Calculated properties

r2SCAN+D3(BJ) predicts that rock salt potassium iodide (at p = 1.5 GPa) has a mean atomic volume of 39 Å³/atom. As measured, KI (Fm-3m) at ambient pressure has a volume of 44.09 Å³/atom (diffraction). r2SCAN meta-GGA predicts that Mn3Ga in Pm-3n, cubic (remark: doubtful) has a heat of formation of 0.0 eV atom⁻¹. GW (G₀W₀@PBE) predicts that cubic barium tin oxide in Pm-3m, cubic (+0.5% uniaxial deformation along [111]) has a theoretical energy gap of 2.1 eV. In the lab, unstrained BaSnO3 (cubic perovskite, Pm-3m) shows a band gap of 2.95 eV (single crystal, optical transmission). DFT (PBEsol) gives LuRhCo in Imma (+3% biaxial strain in the (001) plane, other dimensions held) a net magnetic moment μ of 0.5 μB/atom. PBE+D3(BJ) gives ZrSSe in P-3m1, trigonal a bulk modulus B0 of 42 GPa. MACE-MPA-0 (machine-learned potential) gives ordered Hf0.25Zr0.5Ti0.25Se2 in P-4m2, tetragonal a mean atomic volume of 24 Å³/atom. DFT (PBE) gives ordered Ta0.5Nb0.5P in Imm2, orthorhombic (Imm2 chemical order, 17% hetero-pairs) a heat of formation of -1.0 eV atom⁻¹. GFN1-xTB (tight binding) predicts that ordered In0.5Ga0.5N in P3m1, trigonal (uniaxially strained by -4.5% along [1-100], zero transverse strain) (remark: without LO-TO splitting) has a highest phonon wavenumber at q = 0 (without LO–TO splitting) of 494 cm-1. DFT (PBEsol) predicts that SiC3 in Imm2, orthorhombic (+3% uniaxial deformation along [100]) (remark: doubtful) has an electron effective mass m* of 0.46 m₀. GLLB-SC predicts that tetragonal BaTiO3 in P4mm (+1% uniaxial strain along [100], other dimensions held) has an electron effective mass m* of 0.83 m₀. Experiment gives unstrained BaTiO3 (P4mm) an electron mass of 6.5 m_e. HSE06@PBE predicts that orthorhombic tridymite (silicon dioxide) in C2221, orthorhombic (-1% uniaxial deformation along [010]) has a theoretical direct band gap of 7.377 eV. When unstrained SiO2 (P42/mnm) is measured, the optical gap is 8.75 eV (single crystal, 290 K, optical absorption threshold). DFT (PBE) predicts that Mg5Cd3Se8 in P222 (remark: doubtful: it includes the strain energy of another functional's geometry) has a heat of formation of -1.0 eV atom⁻¹.